Task: estimate the PBEsol result for cubic BAs [F-43m] (-3% biaxial strain in the (001) plane).
Answer: lowest optical phonon frequency at Γ (imaginary shown as negative) 721.3 cm⁻¹, mean κ_lat (T = 300 K) 1200 W m-1 K-1, lattice thermal conductivity κ⊥ (normal to c) at 300 K 1181 W m-1 K-1, c-axis lattice thermal conductivity at 300 K 1238 W m-1 K-1 and average κL at 300 K (isotopically pure) 1361 W m-1 K-1
In experiments on unstrained BAs (F-43m), the thermal conductivity is 1200 W/(m K) (300 K). In experiments on unstrained BAs (zincblende, F-43m), the thermal conductivity is 1160 W/(m K) (single crystal, 298 K, natural boron, highest of many spots, time-domain thermoreflectance) and the thermal conductivity is 1300 W/(m K) (single crystal, 298 K).

Q: What does PBE give for GeMoTi [R3m]?
A: The mean density of states in a window of roughly ±0.2 eV centred on EF is 0.879 states/eV per atom and the average vF is 1.850 10⁵ m/s.

Task: estimate the r2SCAN result for BHf [Fm-3m] (at the lattice parameters of HfC).
Answer: calculated VBM–CBM gap 0.00 eV
As measured, unstrained BHf (cubic, Fm-3m) has a band gap of 0 eV (a metal, no gap).

Q: What does PBEsol give for Al3As2N [I-4m2]?
A: The volume per atom is 17.7 Å^3/atom.

Q: What does rev-vdW-DF2 give for zincblende GaSb [F-43m]?
A: The polycrystalline longitudinal sound velocity is 3.851 km/s, the aggregate shear-wave velocity VS is 2.174 km/s and the Debye characteristic temperature from elastic data is 231.4 K.
Experiment gives GaSb (F-43m) a longitudinal speed of sound of 4.26 km/s (298 K), a transverse speed of sound of 2.52 km/s and a Debye temperature of 266.1 K (zincblende, from elastic constants, referred to 0 K).

Q: What does PBE give for AlBNNi [P4/nmm]?
A: The volume per atom is 9.5 Å^3/atom.

Task: estimate the PBE result for Hf2Ni3S2 [R-3m].
Answer: formation energy from the elements -0.52 eV atom⁻¹

Task: estimate the PBEsol result for ordered Ga0.5Al0.5N [P4/mmm] (+0.75% uniaxial deformation along [110]).
Answer: volume per atom 8.9 Å^3/atom

Q: What does HSEsol give for 3C-CSi?
A: The calculated Eg^dir is 5.704 eV.
In experiments on CSi (F-43m), the smallest direct gap is 6.0 eV (cubic, 300 K).

Task: estimate the r2SCAN result for Nb3Al [Immm].
Answer: density 7.196 g/cm³, mean nearest-neighbour distance 2.787 Å, cell parameter a 3.526 Å, cell parameter along the b axis 4.549 Å, unit-cell parameter c 8.797 Å and average distance from the Nb site to the atoms in its nearest-neighbour shell 2.988 Å
When Nb3Al (Pm-3n) is measured, the density is 7.2 g/cm³.

Task: estimate the PBE result for Al2GaN4Sc [P4mm].
Answer: calculated Eg^dir 0.768 eV

Task: estimate the PBE result for C3Nb2Ti [P-3m1].
Answer: mean density of states in a window of roughly ±0.2 eV centred on EF 0.336 states/eV per atom

Task: estimate the PBE+D3 result for B1 BaS ((110) in-plane biaxial strain of -2.4%).
Answer: volume per atom 31.5 Å^3/atom
In experiments on unstrained BaS (Fm-3m), the volume is 32.58 Å³/atom (diffraction).

Q: What does SevenNet-l3i5 (machine-learned potential) give for Pd [Fm-3m]?
A: The volume per atom is 15.5 Å^3/atom.
Experimentally, Pd (Fm-3m) has a volume of 14.71 Å³/atom (diffraction).

Task: estimate the r2SCAN result for MoP3TaV [P3m1].
Answer: volume per atom 14.5 Å^3/atom

Q: What does r2SCAN give for tetragonal PtS (-4.5% biaxial (001) strain at constant perpendicular cell length)?
A: The calculated VBM–CBM gap is 0.74 eV.
In the lab, unstrained PtS (tetragonal, B17, P42/mmc) shows an optical gap of 0.8 eV (polycrystal).

Task: estimate the B3LYP result for KS4Tc [I4_1/a].
Answer: calculated Eg^dir 1.667 eV

Q: What does r2SCAN+D3(BJ) give for ordered In0.25Al0.75P [P-4m2]?
A: The calculated VBM–CBM gap is 1.87 eV.

Task: estimate the PBEsol result for sphalerite-type CdTe ((001) in-plane biaxial strain of -2%).
Answer: density 5.908 g/cm³, mean nearest-neighbour distance 2.799 Å, minimum distance from Te to its nearest neighbors 2.799 Å, longest Te bond length in the first coordination shell 2.799 Å and strain component in the direction normal to (001) 2.667 %
Measurements on unstrained CdTe (cubic, F-43m) find a density of 5.86 g/cm³.

Task: estimate the LDA result for MgAl2O4 spinel [Fd-3m] (-3% biaxial strain in the (001) plane).
Answer: calculated VBM–CBM gap 5.33 eV

Task: estimate the PBEsol result for cubic CaF2 ((001) in-plane biaxial strain of -1.5%).
Answer: density 3.315 g/cm³, mean nearest-neighbour distance 2.334 Å, minimum distance from F to its nearest neighbors 2.334 Å, longest F bond length in the first coordination shell 2.334 Å and strain component in the direction normal to (001) 0.904 %
As measured, unstrained CaF2 (CaF2 type, Fm-3m) has a density of 3.18 g/cm³.

Q: What does PBE+rVV10L give for BCa3N3 [P4/mmm] ((001) in-plane biaxial strain of -2.4%)?
A: The volume per atom is 14.2 Å^3/atom.
As measured, unstrained BCa3N3 (P4/mmm) has a volume of 14.78 Å³/atom (diffraction).

Q: What does PBEsol give for hcp Ru (1.5 GPa)?
A: The Debye characteristic temperature from elastic data is 578.9 K.
In experiments on Ru (hexagonal, P63/mmc) at ambient pressure, the Debye temperature is 600 K (approximate).

Q: What does HSE06@PBE give for low quartz (O2Si) ((0001) in-plane biaxial strain of +1%)?
A: The calculated VBM–CBM gap is 7.62 eV.
In the lab, unstrained O2Si (quartz, P3121) shows a band gap of 9.0 eV (approximate).